Calculated properties

Calculations on CaNiSn (P4/nmm, No. 129) (on the lattice of CaNiGe) with OFR2 yield an electronic density of states near the Fermi level (within about 0.2 eV) of 0.686 states/eV per atom.
With HSE12s, we obtain for Zn₃Al (R3̄m, No. 166) (remark: without LO-TO splitting) a top zone-centre optical mode of 252 cm^-1.
Calculations on ordered Ga₀.₅Al₀.₅P (R3m, No. 160) (-0.75% biaxial strain in the (0001) plane) with N12 yield a min. optical phonon freq. at Γ (imag. as negative) of 85.77 cm^-1.
With HSE06, we obtain for TiMo₃Ru₄ (P6̄m2, No. 187) a formation energy from the elements of 0.04 eV per atom.
Calculations on ordered AlP₀.₆As₀.₄ (Cm, No. 8) with optB86b-vdW yield a harmonic mean of the directional hole effective masses of 0.346 m_0.
Calculations on PN2F5 (P1) with HSE06+D3(BJ) (remark: doubtful) yield a m_e* of 2.85 m_0.
Calculations on Ti₄ZrRh (P4/mmm, No. 123) with PET-OMat-S (machine-learned potential) yield a compression modulus of 111 GPa.
Calculations on InGa₂BAs₄ (R3m, No. 160) (-1.6% biaxial strain in the (0001) plane) with HISS (remark: doubtful) yield a computed smallest direct gap of 0.485 eV.
Calculations on Mn₃Co (Pm3̄m, No. 221) with GAM (remark: doubtful) yield a ν_H of 0.261, a polycrystalline longitudinal elastic wave velocity v_l of 7.242 km s⁻¹, a speed of sound (shear waves, polycrystal) of 4.117 km s⁻¹ and a θ_D from elastic constants of 623.2 K.
Calculations on Ba3Sr3As4P2 (P-62m) with MACE-MPA-0 (machine-learned potential) yield an atomic volume of 32.9 Å³/atom.
With r2SCAN, we obtain for Ir₄Ru (I4/m, No. 87) an atomic volume of 14.1 Å³/atom.
With PBEsol, we obtain for CaO (P63/mmc) (-0.75% biaxial strain in the (0001) plane) an E_strained − E_unstrained of 1.319 meV per atom and a mean biaxial stress (tension positive) of -2.111 GPa.
Calculations on ordered Mg₀.₂₅Cd₀.₂₅Hg₀.₅Te (Pm, No. 6) with LDA yield a computed band-gap energy of 0.24 eV.
Calculations on Sc₂Fe₃Ir (R3̄m, No. 166) with HSE06 yield a computed band-gap energy of 0.00 eV.
With r2SCAN, we obtain for monoclinic AgCNS (at 8 GPa) (remark: without LO-TO splitting) a top zone-centre optical mode of 2214 cm^-1. In the lab, AgCNS (C2/c) at ambient pressure shows a highest zone-centre phonon of 2150 cm⁻¹ (powder, Raman).
Calculations on CaMgGa3 (I-4m2) with HSE06 yield a compression modulus of 53 GPa.
With r2SCAN+D3(BJ)+SOC, we obtain for CuAgHgSnSe₂Te₂ (C2, No. 5) (+0.8% biaxial strain in the (010) plane) a computed band-gap energy of 0.00 eV.
With PET-OMat-S (machine-learned potential), we obtain for MnHfF₆ (P1̄, No. 2) a θ_D from elastic constants of 324.9 K.
Calculations on Ir2RhCu (I-4m2) (on the lattice of Ir2RhPt) with WC yield a computed band-gap energy of 0.00 eV.
With mBEEF, we obtain for ScZn₂Sb (I4/mmm, No. 139) a formation energy from the elements of -0.30 eV per atom.
Calculations on CsKO₂Cl (Cm, No. 8) (on the lattice of CsRbO2Cl) with PBEsol yield a computed band-gap energy of 0.00 eV.
With HSE06, we obtain for SrSeF₆ (C2/m, No. 12) a computed smallest direct gap of 5.985 eV.
With revTPSS, we obtain for KScTi2O6 (Imm2) (remark: doubtful: it includes the strain energy of another functional's geometry) a formation energy from the elements of -2.91 eV per atom.
Calculations on MnCo₇ (Fm3̄m, No. 225) with TM yield an electronic density of states near the Fermi level (within about 0.2 eV) of 0.870 states/eV per atom, a spin polarization near the Fermi level of -38.68 % and a largest local spin magnetic moment μ_spin of 2.924 μB.
Calculations on Ca₄ClF₇ (Pm, No. 6) with PET-MAD-S 1.6 (machine-learned potential) yield an atomic volume of 15.3 Å³/atom.
Calculations on La₆Al₂CO (Fm3̄m, No. 225) with HSE06 yield an electronic density of states near the Fermi level (within about 0.4 eV) of 0.390 states/eV per atom.
With HSE06, we obtain for YGaN₂ (P4̄m2, No. 115) (-0.5% uniaxial strain along [100]) a computed band-gap energy of 1.61 eV.
Calculations on Rb₂KTeH (P4/mmm, No. 123) with r2SCAN+rVV10 yield an atomic volume of 32.9 Å³/atom.
With DD-RSH-CAM, we obtain for AlB3N4 (P-4m2) (+3% uniaxial strain along [110]) a computed smallest direct gap of 5.478 eV.
Calculations on Ta₃TiCN₃ (Pm, No. 6) with PBEsol (remark: without LO-TO splitting) yield a top zone-centre optical mode of 698 cm^-1.
With AM05, we obtain for CaHfGeO5 (C2/c) (+2% biaxial strain in the (001) plane) a computed band-gap energy of 3.78 eV.
Calculations on Pb₂CdSnSe₄ (R3m, No. 160) with HSE06 yield an atomic volume of 27.2 Å³/atom.